cobalt monophosphide (space group No. 62); r²SCAN, at 300 K with vibrations; V/N: 11.4 A^3/atom [experiment: volume = 11.66 Å³/atom (diffraction)]
diaspore (AlO(OH)) (space group Pnma); r²SCAN+D3; polycrystalline shear modulus G: 125 GPa; isotropic modulus of elasticity E: 298 GPa; isotropic Poisson's ratio: 0.191; elastic constant C11: 357 GPa; elastic constant C12: 95.6 GPa; elastic constant C13: 76.3 GPa [experiment: shear modulus = 117.2 GPa (by Brillouin spectroscopy, on a single crystal)]
cubic plumbous fluoride; LDA (remark: of the electrons alone, at long wavelengths); optical index n: 1.86; Δn: 0.000 [experiment: refractive index = 1.7415 (cubic, single crystal, at 1000 nm)]
rhodochrosite (manganous carbonate) (space group No. 167); r²SCAN0; theoretical minimum direct band gap: 7.03 eV
double perovskite barium magnesium tungstate; r²SCAN+rVV10; heat of formation: -3.08 eV per atom
NdFeO3 (space group Pnma); BLYP (remark: in its own antiferromagnetic order; 4f moments left out); net spin moment: 0.00 μB per atom
α-sodium aluminum hexafluoride; PBE; static εr: 7.3 [experiment: static permittivity = 6 (bulk value)]
lithium metagermanate (space group No. 36); rVV10; heat of formation: -2.09 eV per atom